Simulation summary

Formula & Symmetry & Case & Theory & Remark & Result & experiment \\
\hline
La2PdZnO6 & R-3 & - & PBEsol & - & bulk modulus B 166 GPa & - \\
CuPt$_{2}$Zn & Cmmm, orthorhombic & - & PBEsol & - & Poisson's ratio ν$_{H}$ in the Hill approximation 0.354; speed of sound (longitudinal, polycrystalline) 4.405 km/s; polycrystalline transverse sound velocity 2.096 km/s; Debye temperature from elastic constants 294.3 K & - \\
BaMgBO3F & P-6 & - & PBEsol & - & volume per atom 13.3 Å³/atom & - \\
ordered InP$_{0.4}$As$_{0.6}$ & R3m, rhombohedral & - & r²SCAN+rVV10 & - & directionally averaged hole effective mass (harmonic mean) 0.084 m_0 & - \\
Cl$_{2}$HgI$_{2}$Pb$_{2}$ & Cm, monoclinic & - & SOGGA11 & doubtful: it includes the strain energy of another functional's geometry & enthalpy of mixing ΔH$_{mix}$ from the C2/m end members HgPb$_{2}$Cl$_{4}$ and HgPb$_{2}$I$_{4}$ 47.59 meV/atom & - \\
ordered Eu$_{5}$Mg$_{0.5}$Cd$_{0.5}$ & I4/mmm, tetragonal & - & MACE-MPA-0 (machine-learned potential) & without LO-TO splitting & ω$_{max}$(Γ) 162 1/cm & - \\
C$_{4}$Nb$_{3}$Zr & Pm$\bar{3}$m, cubic & - & HSE06 & - & lowest zone-center optical phonon frequency (negative if imaginary) 216.2 1/cm & - \\
Mg$_{2}$O$_{8}$V$_{3}$ & P6$_{3}$mc, hexagonal & - & r²SCAN & doubtful: the cells may differ in a second way, such as a distortion that only some of them made, so their differences needn't come from the stated change & calculated E$_{gap}$ 0.84 eV & - \\
ordered RbBeBr$_{2.5}$Cl$_{0.5}$ & Cm, monoclinic & - & r²SCAN & - & volume per atom 31.2 Å³/atom & - \\
Al$_{3}$AsSb$_{2}$Se$_{3}$Zn$_{3}$ & Cm, monoclinic & - & PET-MAD-S 1.6 (machine-learned potential) & - & formation energy -0.59 eV atom⁻¹ & - \\
CoGeLa$_{2}$ & R3m, rhombohedral & - & PBEsol & doubtful: the cell is unstable against strain in DFT & elastic constant C$_{11}$ 37.17 GPa; elastic constant C$_{12}$ 59.93 GPa; elastic constant C$_{13}$ 9.10 GPa; elastic constant C$_{33}$ 32.96 GPa; elastic constant C$_{44}$ 3.83 GPa & - \\
ordered In$_{0.5}$Al$_{0.5}$P & P$\bar{4}$m2, tetragonal & +1% biaxial strain in the (001) plane & evGW0@PBEsol & - & calculated minimum direct band gap 2.405 eV & In0.5Al0.5P (zincblende random alloy, F-43m): smallest direct gap 2.6 eV (film, low-temperature optical absorption) \\
Ti2Nb2Ru & R-3m & - & HSE06 & - & Debye temperature from elastic constants 363.2 K & - \\
BrI$_{2}$Lu & P2$_{1}$/m, monoclinic & - & PET-OMat-S (machine-learned potential) & doubtful: it relaxed to a cell whose proportions differ from the given one's by over 8% & formation energy -1.62 eV atom⁻¹ & - \\
In$_{2}$O$_{8}$PW & Cmmm, orthorhombic & - & LDA & - & density of states N(E) averaged over approximately E$_{F}$ ± 0.4 eV 0.203 states/eV per atom & - \\
CuTiZr$_{4}$ & P4/mmm, tetragonal & - & r²SCAN+SOC & - & density of states N(E) averaged over approximately E$_{F}$ ± 0.2 eV 1.168 states/eV per atom & - \\
BPSi$_{2}$ & I$\bar{4}$2d, tetragonal & - & HSE06 & - & calculated E$_{gap}$ 0.97 eV & - \\
Pb$_{2}$SeTe$_{2}$Zn & I$\bar{4}$m2, tetragonal & - & r²SCAN & - & CBM effective mass 0.53 m_0 & - \\
AgGa$_{3}$La$_{2}$ & Cm, monoclinic & - & PBEsol & - & density of states N(E) averaged over approximately E$_{F}$ ± 0.2 eV 0.501 states/eV per atom; Voigt–Reuss–Hill shear modulus 42.35 GPa; VRH Young's modulus 105.4 GPa; intraband plasma frequency ω$_{p}$ (isotropic average) 2.283 eV; orientationally averaged ρλ figure of merit 35.90 10⁻¹⁶ Ω m²; Poisson's ratio ν$_{H}$ in the Hill approximation 0.244 & - \\
ordered MoSi$_{0.75}$Ge$_{0.25}$ & C2/m, monoclinic & - & PET-MAD-S 1.6 (machine-learned potential) & without LO-TO splitting & ω$_{max}$(Γ) 445 1/cm & - \\
Al$_{3}$As$_{3}$Bi$_{2}$In$_{2}$ & R3m, rhombohedral & - & rSCAN & doubtful: it includes the strain energy of another functional's geometry & formation energy -0.23 eV atom⁻¹ & - \\
AlNbPd$_{2}$ & P4/mmm, tetragonal & at 2 GPa & HSE06 & - & density of states N(E) averaged over approximately E$_{F}$ ± 0.2 eV 0.480 states/eV per atom; average Fermi velocity 5.656 10⁵ m/s & - \\
MnPtZr & P4/nmm, tetragonal & - & PBEsol & not the ground state & density of states N(E) averaged over approximately E$_{F}$ ± 0.2 eV 1.025 states/eV per atom; near-E$_{F}$ spin polarization -15.36 %; Voigt–Reuss–Hill shear modulus 54.58 GPa; VRH Young's modulus 143.2 GPa; elastic constant C$_{11}$ 165.2 GPa; elastic constant C$_{12}$ 105.1 GPa & - \\
beta-MoO$_{4}$Zn & - & -4.5% biaxial strain in the (100) plane, other dimensions held & vdW-DF-cx & - & calculated E$_{gap}$ 2.23 eV & unstrained MoO4Zn (wolframite, P2/c): band gap 3.22 eV \\